First-principles data

We ran LAK on alpha-MnMoO4 (C2/m) and found that its a-axis length is 10.547 angstrom, its lattice parameter b is 9.536 angstrom, its c-axis lattice parameter is 7.171 angstrom and its ∠(a, c) is 106.42 degrees. Experimentally, it has a = 10.469, b = 9.516, c = 7.143 Å (single crystal, single-crystal X-ray diffraction, on the paper's own axes).
When geikielite (MgTiO3) (using the r²SCAN-relaxed structure) is calculated with LAK, the calculated band-gap energy is 4.20 eV. When it is measured, the band gap is 3.7 eV (geikielite).